Calculated properties

compound  symmetry  case  lab value  theory  result
WMo3N4  P2/m  +1% uniaxial strain along [010]  -  PBE  lattice constant a 4.933 Å; lattice constant b 2.886 Å; lattice constant c 5.702 Å; density 10.79 g/cm³; mean distance to the nearest neighbour 2.177 Å; shortest distance from W to its first shell of neighbours 2.171 Å
VPtS4  P2/m, no. 10  -  -  PBE+D3(BJ)  lattice constant a 5.103 Å; lattice constant b 3.410 Å; lattice constant c 5.990 Å; density 5.963 g/cm³; mean distance to the nearest neighbour 2.377 Å; β of the conventional cell 90.08 °
Mo2VS4Se2  -  freestanding sheet  -  PBEsol  lattice constant a 3.188 Å; lattice constant b 16.59 Å; mean distance to the nearest neighbour 2.386 Å; height between the outermost atoms 3.258 Å
PbCdTe2  P-6m2, no. 187  -  -  PBE+D3(BJ)  lattice constant a 4.524 Å; lattice constant c 17.48 Å; density 6.162 g/cm³; mean distance to the nearest neighbour 2.887 Å
ordered W0.5Mo0.5S1.25Te0.75  Cm, no. 8  (010) in-plane biaxial strain of +0.75%  -  PBE+D3(BJ)  lattice constant a 15.98 Å; lattice constant b 3.278 Å; lattice constant c 11.32 Å; density 7.239 g/cm³; mean distance to the nearest neighbour 2.483 Å; shortest distance from Mo to its first shell of neighbours 2.404 Å
γ-trigermanium tetranitride  -  (111) in-plane biaxial strain of -1%  unstrained Ge3N4 (Fd-3m): a = 8.213 Å (powder, X-ray diffraction); unstrained Ge3N4 (γ, spinel, Fd-3m): density 6.57 g/cm³  LDA  lattice constant a 8.139 Å; density 6.750 g/cm³; mean distance to the nearest neighbour 1.902 Å; shortest distance from Ge to its first shell of neighbours 1.871 Å; longest distance from Ge to its first shell of neighbours 1.972 Å; strain normal to the (111) plane 0.374 %
SnSi2CGe2  P3m1, no. 156  P = 8 GPa  -  rev-vdW-DF2  lattice constant a 3.079 Å; lattice constant c 12.13 Å; density 5.535 g/cm³; mean distance to the nearest neighbour 2.213 Å; shortest distance from Si to its first shell of neighbours 1.836 Å; longest distance from Si to its first shell of neighbours 2.444 Å
ordered Si0.25Ge0.75  P3m1, no. 156  -  -  LDA  lattice constant a 3.921 Å; lattice constant c 12.87 Å; density 4.767 g/cm³; mean distance to the nearest neighbour 2.395 Å; shortest distance from Ge to its first shell of neighbours 2.371 Å; longest distance from Ge to its first shell of neighbours 2.442 Å
TaSiC2  Pm, no. 6  (001) in-plane biaxial strain of -1%  -  LDA  lattice constant a 5.598 Å; lattice constant b 3.151 Å; lattice constant c 13.26 Å; density 8.278 g/cm³; mean distance to the nearest neighbour 1.916 Å; shortest distance from Si to its first shell of neighbours 1.844 Å
costibite cobalt sulfoantimonide  Pmn21, no. 31  (100) in-plane biaxial strain of -2%  CoSbS (Pmn21): a = 3.608, b = 4.873, c = 5.852 Å (diffraction, on the paper's own axes); unstrained CoSbS (marcasite type, Pmn21): density 6.87 g/cm³ (298 K, ordered, mineral costibite, X-ray density)  PBEsol  lattice constant a 3.639 Å; lattice constant b 4.692 Å; lattice constant c 5.640 Å; density 7.339 g/cm³; mean distance to the nearest neighbour 2.280 Å; shortest distance from Sb to its first shell of neighbours 2.422 Å
ordered HfW0.5Mo1.5N3  P3m1, no. 156  -  -  r2SCAN  lattice constant a 2.925 Å; lattice constant c 17.18 Å; density 11.91 g/cm³; mean distance to the nearest neighbour 2.204 Å; shortest distance from W to its first shell of neighbours 2.190 Å; longest distance from W to its first shell of neighbours 2.205 Å
Pt3Ge  C2/m, no. 12  P = 3 GPa  -  PBEsol  lattice constant a 7.776 Å; lattice constant b 7.772 Å; lattice constant c 5.454 Å; density 18.42 g/cm³; mean distance to the nearest neighbour 2.487 Å; shortest distance from Ge to its first shell of neighbours 2.440 Å
CrSSe  P3m1, no. 156  (0001) in-plane biaxial strain of -0.5%  -  rev-vdW-DF2  lattice constant a 3.374 Å; lattice constant c 22.11 Å; density 4.967 g/cm³; mean distance to the nearest neighbour 2.391 Å; shortest distance from Cr to its first shell of neighbours 2.315 Å; longest distance from Cr to its first shell of neighbours 2.502 Å
YNbO4 (yttrium orthoniobate)  P-4m2, no. 115  P = 12 GPa  YNbO4 (C2/c) at ambient pressure: density 5.52 g/cm³  PBEsol  lattice constant a 3.503 Å; lattice constant c 5.200 Å; density 6.398 g/cm³; mean distance to the nearest neighbour 2.081 Å
CaAl2Ge2  P-3m1, no. 164  -  a = 4.175, c = 7.173 Å (powder, X-ray diffraction)  PBE  lattice constant a 4.205 Å; lattice constant c 7.160 Å; density 3.625 g/cm³; mean distance to the nearest neighbour 2.657 Å; shortest distance from Ca to its first shell of neighbours 3.056 Å; longest distance from Ca to its first shell of neighbours 3.056 Å
Ba3ZrTi2O9  Amm2  -  -  PBE  lattice constant a 4.101 Å; lattice constant b 17.49 Å; lattice constant c 5.853 Å; density 5.878 g/cm³; mean distance to the nearest neighbour 2.135 Å